DFT results

| formula | symmetry | case | method | remark | mean atomic volume [A^3/atom] | experiment |
|---|---|---|---|---|---|---|
| stannite-type Cu2ZnSnS4 | - | - | r²SCAN | - | 19.8 | Cu2ZnSnS4 (I-4): volume 20.02 Å³/atom (293 K, diffraction) |
| tetragonal Nb4 O5 | P42/nmc, no. 137 | - | r²SCAN | - | 11.9 | volume 11.83 Å³/atom (diffraction) |
| Bi0.208Sb1.792S3 | Pnma, no. 62 | random solid solution | r2SCAN+rVV10 | - | 24.8 | - |
| Sc2.5Zr2.5Sn3 | P63/mcm, no. 193 | random solid solution | r²SCAN | - | 23.0 | - |
| Ca0.5Sr0.5Ni4O8 | R-3m, no. 166 | random solid solution | r2SCAN+U | - | 12.3 | - |
| hexagonal O22 Sn5 W8 | P63/m, no. 176 | - | r²SCAN | - | 13.8 | - |
| Nb0.25Tb0.75B2 | P6/mmm, no. 191 | random solid solution | r²SCAN | - | 11.4 | - |
| Ge0.75Ir0.25O2 | P42/mnm, no. 136 | random solid solution | r²SCAN | Its Ir was calculated without spin, though such an ion may have a moment. In our three tests the state with spin was the lower, so these values may be a wrong state's | 9.7 | - |
| Zn0.636Cd0.364S | F-43m, no. 216 | random solid solution | r²SCAN | - | 21.5 | - |
| ZrGe0.35Si0.65O4 | I41/a, no. 88 | random solid solution | r²SCAN | - | 10.1 | - |
| LaV0.75Y0.25O3 | Pnma | random alloy | r2SCAN+U | - | 13.0 | - |
| ZrHSCl | R3m | - | r2SCAN+rVV10 | - | 17.0 | - |